Simulation summary

Rb5RhSO2 (space group P4/mmm); SevenNet-l3i5+D3(BJ) (machine-learned potential); elastic constant C44: 4.64 GPa; Poisson's ratio from the Hill-averaged bulk and shear moduli: 0.342; longitudinal acoustic velocity (polycrystalline average): 3.227 km/s; transverse acoustic velocity vT in polycrystalline form: 1.580 km/s; Debye temperature from elastic wave velocities: 167.7 K
C18H8N4O2 (space group C2/m), under an applied pressure of 1 GPa; HSE06+D3; lattice parameter along the a axis: 10.24 angstrom; length of lattice vector b: 15.79 angstrom; c: 3.702 angstrom; theoretical density: 1.738 g/cm3; mean nearest-neighbour (NN) spacing: 1.199 angstrom; shortest bond length from C to its first coordination sphere: 1.082 angstrom; vs measured: C18H8N4O2 (C2/m): a = 10.591, b = 16.035, c = 3.802 Å (296 K, X-ray diffraction, on the paper's own axes)